Simulation summary

RuFeIr6 in P4/mmm | r2SCAN meta-GGA | theoretical band gap: 0.0 eV
AuPb₄P₂ in C2/m | WC | theoretical band gap: 0.0 eV
YCo₂In in P6₃/mmc | PBEsol+DMFT | largest lasting moment of a d shell in the paramagnet: 0.678 μB | largest instantaneous moment of a d shell: 1.542 μB | mass enhancement of the quasiparticles: 2.266
RhAgCu₂ in Pmm2 | DFT (PBEsol) | formation energy: 0.1 eV/atom
V₅Mo in P3̄m1 | MACE-MPA-0 (machine-learned potential) | bulk modulus: 199 GPa
AuLi8 in I4/mmm | PET-MAD-S 1.6 (machine-learned potential) | formation energy: -0.2 eV/atom
low cristobalite (silicon dioxide) | G0W0+BSE | binding energy of the lowest direct exciton: 1.293 eV | refractive index at 589 nm with excitons: 1.482; vs measured: refractive index 1.49 (cristobalite, at 589 nm, average index); SiO2 (α-quartz, P3121): exciton binding energy 0.6 eV (single crystal, approximate, absorption edge minus first exciton peak)
Se (selenium) in Cmme, P = 4.5 GPa | optB88-vdW | volume: 23 Å³/atom; vs measured: Se (P21/c) at ambient pressure: volume 28.47 Å³/atom (173 K, diffraction)
Ru₂CoNi₂Al₃ in R3m, +3% uniaxial deformation along [11̄00] | HSE06 hybrid DFT | theoretical band gap: 0.0 eV
NbRh₂Zn in I4/mmm | DFT (PBEsol) | formation energy: -0.5 eV/atom
Rb₂CdGeSe₄ in I4̄ | evGW0@r2SCAN | theoretical band gap: 3.2 eV
NdZnIn₃ in I4mm | mBEEF | density of states within about 0.2 eV of the Fermi level: 1.105 states/eV per atom | spin polarisation near the Fermi level: 77.95 % | largest spin moment on one atom: 3.189 μB